Calculated properties

GaLi2Mg2O6Tl (No. 5), +0.75% biaxial strain in the (001) plane by DFT (r2SCAN) => lattice constant a 5.284 Å, lattice constant b 9.196 Å, lattice constant c 5.203 Å, density 5.981 g/cm³, mean distance to the nearest neighbour 2.059 Å, shortest distance from Li to its first shell of neighbours 2.082 Å
Zn2SSe (P3m1), -0.5% biaxial strain in the (0001) plane by DFT (r2SCAN) => lattice constant a 3.881 Å, lattice constant c 6.428 Å, density 4.788 g/cm³, mean distance to the nearest neighbour 2.359 Å, shortest distance from Se to its first shell of neighbours 2.416 Å, longest distance from Se to its first shell of neighbours 2.455 Å
Hg2Mg4SeTe5 (P3m1), -1.6% uniaxial strain along [11-20] by DFT (r2SCAN) => lattice constant a 4.563 Å, lattice constant c 22.30 Å, density 5.079 g/cm³, mean distance to the nearest neighbour 2.749 Å, shortest distance from Te to its first shell of neighbours 2.777 Å, longest distance from Te to its first shell of neighbours 2.841 Å
BrCl (No. 63) by HSE06+D3 => lattice constant a 6.970 Å, lattice constant b 4.920 Å, lattice constant c 7.642 Å, density 2.923 g/cm³, mean distance to the nearest neighbour 2.372 Å, shortest distance from Cl to its first shell of neighbours 2.372 Å
In2O7Si2 (No. 14) by hybrid DFT (HSE06) => lattice constant a 4.708 Å, lattice constant b 10.33 Å, lattice constant c 5.416 Å, density 5.054 g/cm³, mean distance to the nearest neighbour 1.710 Å, β of the conventional cell 97.13 °; vs experimental value: In2O7Si2 (C2/m): density 5112 kg/m³
PbSe2Sn (No. 123), +1.6% biaxial strain in the (001) plane by DFT (r2SCAN) => lattice constant a 4.386 Å, lattice constant c 6.080 Å, density 6.869 g/cm³, mean distance to the nearest neighbour 3.040 Å, shortest distance from Pb to its first shell of neighbours 3.040 Å, longest distance from Pb to its first shell of neighbours 3.102 Å
Ba2GaNbO6 (No. 225) by DFT (r2SCAN) => lattice constant a 8.064 Å, density 6.755 g/cm³, mean distance to the nearest neighbour 2.175 Å
SnZnS2 (R3m), -0.75% biaxial strain in the (0001) plane by r2SCAN+rVV10 => lattice constant a 3.777 Å, lattice constant c 23.35 Å, density 4.285 g/cm³, mean distance to the nearest neighbour 2.411 Å, shortest distance from S to its first shell of neighbours 2.235 Å, longest distance from S to its first shell of neighbours 2.588 Å
Rb2SnAs2 (Ibam) by hybrid DFT (HSE06) => lattice constant a 7.539 Å, lattice constant b 14.10 Å, lattice constant c 6.982 Å, density 3.933 g/cm³, mean distance to the nearest neighbour 3.010 Å, mean distance from Sn to its 4 nearest neighbours 2.637 Å; vs experimental value: a = 7.454, b = 13.974, c = 6.942 Å (diffraction, on the paper's own axes)
BeCl3Rb (No. 36) by DFT (r2SCAN) => lattice constant a 6.925 Å, lattice constant c 5.759 Å, density 2.462 g/cm³, mean distance to the nearest neighbour 2.276 Å, shortest distance from Rb to its first shell of neighbours 3.367 Å, longest distance from Rb to its first shell of neighbours 3.877 Å
CrTi2 (No. 63), -1.2% uniaxial strain along [010] by DFT (r2SCAN) => lattice constant a 3.079 Å, lattice constant b 12.67 Å, lattice constant c 4.613 Å, density 5.453 g/cm³, mean distance to the nearest neighbour 2.442 Å, shortest distance from Ti to its first shell of neighbours 2.437 Å
FTi (No. 166), at 6 GPa by r2SCAN+D3(BJ) => lattice constant a 2.909 Å, lattice constant c 19.69 Å, density 4.617 g/cm³, mean distance to the nearest neighbour 2.072 Å, shortest distance from F to its first shell of neighbours 2.072 Å, longest distance from F to its first shell of neighbours 2.072 Å
BrCN (No. 59), at 2 GPa by HSE06+D3 => lattice constant a 3.763 Å, lattice constant b 5.563 Å, lattice constant c 5.653 Å, density 2.972 g/cm³, mean distance to the nearest neighbour 1.361 Å, shortest distance from N to its first shell of neighbours 1.156 Å; vs experimental value: BrCN (Pmmn) at ambient pressure: density 2.015 g/cm³ (293 K)
BaIr2O6 (No. 162) by DFT (r2SCAN) => lattice constant a 5.317 Å, lattice constant c 5.542 Å, density 7.559 g/cm³, mean distance to the nearest neighbour 2.036 Å, mean distance from Ir to its 6 nearest neighbours 1.953 Å
SSeTlY (No. 187) by DFT (r2SCAN) => lattice constant a 4.083 Å, lattice constant c 15.31 Å, density 6.077 g/cm³, mean distance to the nearest neighbour 2.922 Å, shortest distance from Tl to its first shell of neighbours 3.262 Å, longest distance from Tl to its first shell of neighbours 3.307 Å
BaBiO6Pt (No. 149), -1% uniaxial strain along [11-20] by DFT (r2SCAN) => lattice constant a 5.456 Å, lattice constant c 5.776 Å, density 7.166 g/cm³, mean distance to the nearest neighbour 2.066 Å, shortest distance from Ba to its first shell of neighbours 2.678 Å, longest distance from Ba to its first shell of neighbours 2.688 Å
GaInS2Se (No. 36), -1.5% uniaxial strain along [010] by r2SCAN+D3(BJ) => lattice constant a 3.856 Å, lattice constant b 19.24 Å, lattice constant c 6.218 Å, density 4.717 g/cm³, mean distance to the nearest neighbour 2.352 Å, shortest distance from S to its first shell of neighbours 2.230 Å
CrIr5 (No. 65) by DFT (r2SCAN) => lattice constant a 3.816 Å, lattice constant b 11.46 Å, lattice constant c 3.821 Å, density 20.13 g/cm³, mean distance to the nearest neighbour 2.679 Å
Mg3O5Zn2 (No. 139) by DFT (r2SCAN) => lattice constant a 2.991 Å, lattice constant c 21.17 Å, density 4.975 g/cm³, mean distance to the nearest neighbour 2.098 Å, shortest distance from O to its first shell of neighbours 2.081 Å, longest distance from O to its first shell of neighbours 2.156 Å
Mg4Se5Zn (No. 160), at 3 GPa by DFT (r2SCAN) => lattice constant a 4.089 Å, lattice constant c 50.27 Å, density 3.815 g/cm³, mean distance to the nearest neighbour 2.493 Å, shortest distance from Mg to its first shell of neighbours 2.511 Å, longest distance from Mg to its first shell of neighbours 2.533 Å
AlGaO3 (No. 31) by hybrid DFT (HSE06) => lattice constant a 3.058 Å, lattice constant b 4.742 Å, lattice constant c 9.844 Å, density 3.367 g/cm³, mean distance to the nearest neighbour 1.736 Å
N3VZr2 (No. 71) by DFT (r2SCAN) => lattice constant a 3.209 Å, lattice constant b 4.495 Å, lattice constant c 9.432 Å, density 6.724 g/cm³, mean distance to the nearest neighbour 2.228 Å
CdSe3TeZn3 (No. 8), +1.5% uniaxial strain along [001] by hybrid DFT (HSE06) => lattice constant a 15.58 Å, lattice constant b 4.140 Å, lattice constant c 7.358 Å, density 5.339 g/cm³, mean distance to the nearest neighbour 2.538 Å, shortest distance from Te to its first shell of neighbours 2.612 Å
Al2AsInSb2 (No. 8) by DFT (r2SCAN) (remark: doubtful: a label or description may not fit the structure that was computed) => lattice constant a 7.508 Å, lattice constant b 4.338 Å
AlGaIn2P3Sb (No. 8) by DFT (r2SCAN) => lattice constant a 8.291 Å, lattice constant b 8.217 Å, lattice constant c 5.876 Å, density 4.488 g/cm³, mean distance to the nearest neighbour 2.474 Å, β of the conventional cell 90.05 °
InSn2Te3 (P-3m1) by DFT (PBEsol) => lattice constant a 4.416 Å, lattice constant c 10.80 Å, density 6.689 g/cm³, mean distance to the nearest neighbour 3.117 Å
HgMgTe2 (No. 115) by hybrid DFT (HSE06) => lattice constant a 4.622 Å, lattice constant c 6.464 Å, density 5.773 g/cm³, mean distance to the nearest neighbour 2.809 Å, mean distance from Te to its 4 nearest neighbours 2.820 Å
2H-MoTe2 (P63/mmc), +1.5% uniaxial strain along [1-100] by rev-vdW-DF2 => lattice constant a 3.586 Å, lattice constant c 14.06 Å, density 7.518 g/cm³, mean distance to the nearest neighbour 2.739 Å, shortest distance from Te to its first shell of neighbours 2.739 Å, longest distance from Te to its first shell of neighbours 2.750 Å; vs experimental value: unstrained MoTe2 (2H (α), P63/mmc): a = 3.522 Å; unstrained MoTe2 (P63/mmc): density 7.7 g/cm³
Bi2CaMg2 (No. 164) by DFT (r2SCAN) => lattice constant a 4.747 Å, lattice constant c 7.706 Å, density 5.595 g/cm³, mean distance to the nearest neighbour 2.996 Å, shortest distance from Ca to its first shell of neighbours 3.318 Å, longest distance from Ca to its first shell of neighbours 3.318 Å; vs experimental value: a = 4.724, c = 7.651 Å (173 K, diffraction), density 5.8 g/cm³ (Al2CaSi2 type, direct density measurement)
AgLiZr4 (No. 123) by DFT (r2SCAN) => lattice constant a 3.238 Å, lattice constant c 12.28 Å, density 6.186 g/cm³, mean distance to the nearest neighbour 3.060 Å, mean distance from Li to its 8 nearest neighbours 3.090 Å
AgAuMgTi (No. 216) by DFT (r2SCAN) => lattice constant a 6.497 Å, density 9.129 g/cm³, mean distance to the nearest neighbour 2.813 Å
Al3LaPt4 (No. 166) by DFT (r2SCAN) => lattice constant a 4.270 Å, lattice constant c 26.91 Å, density 11.72 g/cm³, mean distance to the nearest neighbour 2.616 Å